Computed values

Formula  Symmetry  measured  Method  Volume per atom [Å³/atom]
K3NiO2  P42/mnm  K3NiO2 (P41212): volume 21.34 Å³/atom (diffraction)  r2SCAN meta-GGA  21.1